Computed values

Experiment gives C4F12O5Sb2 (C2/c) at ambient pressure a volume of 14.76 Å³/atom (diffraction). vdW-DF3-opt1 gives C$_4$F$_{12}$O$_5$Sb$_2$ (C2/c) (at 1 GPa) an average volume per atom of 12.8 Å^3/atom. PBEsol+SOC gives EuAg2GeSi (I4mm) a DOS within ~0.2 eV of E$_F$ of 1.146 states/eV per atom, a highest spin moment of any atom of 6.423 μB and a maximum absolute m$_{orb}$ over all atomic sites of 0.499 μB. r²SCAN predicts that AgHF2 (P63/mmc) (remark: doubtful) has a directionally averaged hole effective mass (harmonic mean) of 5.905 m₀. r²SCAN gives Cu$_2$Y$_2$Cd (P4/mbm) a theoretical E$_{gap}$ of 0.00 eV. Experiment gives NbRh (phase not stated) a band gap of 0 eV (a metal, no gap). r²SCAN gives NbRh (P2/m) a theoretical E$_{gap}$ of 0.00 eV. r²SCAN predicts that MgSr$_2$BaSb$_2$O (I4mm) has a theoretical direct band gap of 1.315 eV. As measured, unstrained CdSnAs2 (I-42d) has a band gap of 0.26 eV. mTASK gives chalcopyrite cadmium tin diarsenide (+1.5% biaxial strain parallel to (110)) a theoretical direct band gap of 0.323 eV. r²SCAN gives Cd$_3$SnS$_4$ (Pm) a ΔE$_f$ of -0.62 eV atom⁻¹. GGA-PBEsol gives lithium bisulfide (LiHS) (Pmc2$_1$) a theoretical E$_{gap}$ of 3.31 eV. HSE predicts that ScY6GaN8 (P3m1) (on the lattice of ScIn6GaN8) has a theoretical direct band gap of 3.235 eV, a directionally averaged hole effective mass (harmonic mean) of 2.310 m₀ and a median photon energy hν for optical transitions of 7.337 eV. r²SCAN predicts that RuMnSi$_2$ (P2$_1$) has a ΔE$_f$ of -0.50 eV atom⁻¹. Measurements on unstrained CaSnN2 (R-3m) find a band gap of 2.3 eV (UV-vis diffuse reflectance). r2SCANh gives calcium tin nitride (CaSnN2) (P4/nmm) (on the lattice of CaZrN2) a theoretical E$_{gap}$ of 1.64 eV.